Simulation summary

Formula, Space group, Method, Average volume per atom [Å³ per atom], experimental value
GeSn5O6, P4mm, rev-vdW-DF2, 17.3, -
thortveitite (Sc₂Si₂O₇), -, PET-MAD-S 1.6 (machine-learned potential), 11.5, volume 11.47 Å³/atom (diffraction)